Simulation summary

r2SCAN meta-GGA predicts that CaIrZn3 (P4/nmm) has an enthalpy of formation of -0.36 eV atom⁻¹.
r2SCAN meta-GGA gives the (100) surface of FeAu (P4/mmm) a specific surface energy of 1.45 J/m^2.
r2SCAN meta-GGA predicts that Co3CuGa4 (Pmmm) has a shear modulus of 69 GPa and a Young's modulus (Y) of 182 GPa.
DFT (PBEsol) gives CuNb4Si (P4/mcc) a compression modulus of 197 GPa.
r2SCAN meta-GGA predicts that the (011) surface plane of Bi2SnSr2 (Immm) has a specific surface energy of 0.43 J/m^2.
r2SCAN+rVV10 gives AlCsSe2 (C2/c) an enthalpy of formation of -1.39 eV atom⁻¹.
r2SCAN meta-GGA predicts that the (120) surface plane of AsRh2Sn (Pmn2_1) has a specific surface energy of 1.36 J/m^2.
r2SCAN+rVV10 predicts that AsIn4Te3 (I4/mmm) has an average volume per atom of 27.8 Å³ per atom.
B3LYP gives C12Cd11InN24 (C2/m) an average volume per atom of 13.9 Å³ per atom.
r2SCAN meta-GGA predicts that Rh at infinite dilution in iron disilicide (P4/mmm) has a rhodium heat of solution of -0.82 eV, an E_sol(Rh) at the solubility limit of 0.90 eV and a Rh-induced volume change per dopant atom of 8.5 Å3.
r2SCAN meta-GGA predicts that AgLa5Te4 (I4/m) has a compression modulus of 56 GPa.
r2SCAN+U gives Cu16Cd7PtO32 (I-4) a ρ_calc of 7.02 g cm⁻³, a decomposition energy (negative if stable) of 56 meV per atom and a density of states at the Fermi energy of 0.12 per eV per atom.
r2SCAN+rVV10 gives the (010) surface plane of BeCdTe2 (Pna2_1) (another termination) a specific surface energy of 0.42 J/m^2.
r2SCAN meta-GGA predicts that Ba2O4Sc (I4/mmm) has an enthalpy of formation of -3.00 eV atom⁻¹.
r2SCANh gives InN48Ta24Y7 (Cm) a computed bandgap energy of 1.47 eV.
r2SCAN meta-GGA predicts that CaGa2P2 (P63/mmc) has a ρ_calc of 3.83 g cm⁻³, a decomposition energy (negative if stable) of -34 meV per atom and a crystal binding energy relative to isolated atoms of 3.72 eV atom⁻¹. In the lab, it shows a density of 3.853 g/cm³ (hexagonal, single crystal, 200 K, X-ray density).
r2SCAN meta-GGA predicts that the (001) surface plane of Fe2Pt (I4_1/amd) has a specific surface energy of 2.03 J/m^2.
HSE06 with spin-orbit coupling where it matters, at 300 K predicts that CuCd2GaTe4 (I-4) (carriers: holes) has a HSE06 hole DOS mass of 0.69 m₀.
r2SCAN+rVV10 predicts that the (110) surface plane of Al2AsBi (I-42d) has a specific surface energy of 0.73 J/m^2.
HSE06 hybrid DFT predicts that RbSe2Y (R-3m) has a computed bandgap energy of 2.77 eV.
r2SCAN meta-GGA gives Ho4Sb3 (I-43d) a ρ_calc of 8.99 g cm⁻³, a decomposition energy (negative if stable) of 45 meV per atom and a density of states at the Fermi energy of 0.92 per eV per atom.
r2SCAN meta-GGA gives the (110) surface of WSi (P213) a specific surface energy of 2.34 J/m^2.
r2SCAN meta-GGA gives S at an interstitial site (S_{i}) in Hf3N4Y (P6_3/mmc) (remark: with one N atom pushed out of its site, with the framework broken) a binding energy (BE) of one additional S atom of -4.12 eV.
r2SCAN+rVV10 predicts that the (001) surface plane of ordered Mg0.2Hg0.4Cd0.4Te (I-4m2) has an electron affinity χ from a semilocal functional of 4.29 eV and a semilocal IP of 5.05 eV.
r2SCAN with the RPA's correction gives a neutral N vacancy defect (Vac_{N}) in N3TaTh (Pnma) a N vacancy formation energy with RPA correction of 2.88 eV.
r2SCAN+rVV10 predicts that Ag16HfSe8Sn7Te16 (Pm) has a compression modulus of 45 GPa.
r2SCAN meta-GGA gives Cl at an interstitial site (Cl_{i}) in C5MoZr4 (R-3m) a Δμ_tot of the cell upon incorporation of a single Cl atom of 0.00 μ_B.
r2SCAN+rVV10 gives AlBMo MAB phase an enthalpy of formation of -0.48 eV atom⁻¹. Experimentally, it has a formation enthalpy of -132 kJ/mol (layered orthorhombic AlBMo, ceramic, 298 K, thermal analysis and calorimetry with literature data for MoB and Al).
r2SCAN (on a learned potential's structures, which DFT didn't relax again where its forces were small, with any size correction from that potential's own relaxations) gives Al2GeN4Zn (I-42m) an E_m (Cu_i, lowest-barrier path) of 1.399 eV.
r2SCAN meta-GGA predicts that Ca16FeO32Si7 (P1) has an average volume per atom of 12.3 Å³ per atom.
HSE06+D3 predicts that BiSbTe3 (R3m) has an average volume per atom of 31.4 Å³ per atom.
r2SCAN meta-GGA predicts that Y11TcF36 (P1) has a ρ_calc of 5.31 g cm⁻³, a decomposition energy (negative if stable) of 53 meV per atom and a crystal binding energy relative to isolated atoms of 5.98 eV atom⁻¹.